AlAgLi₂ (F4̄3m); PBEsol; resistivity at 300 K: 6.5 μΩ cm
Au₂SrGeS₂Se₂ (C2), on the lattice of SrAg2GeS2Se2; HSE06; computed smallest direct gap: 0.796 eV
MoO3-II (P21/m), +4.5% biaxial strain in the (001) plane; LDA; volume: 12.2 Å³ per atom [measured: unstrained MoO3 (Pnma): volume = 12.68 Å³/atom (diffraction)]
rhombohedral Sb (R-3m), -1.5% biaxial strain in the (10-10) plane; PET-OMAD-S (machine-learned potential); lowest optical phonon at the zone centre (negative if imaginary): 78.17 cm⁻¹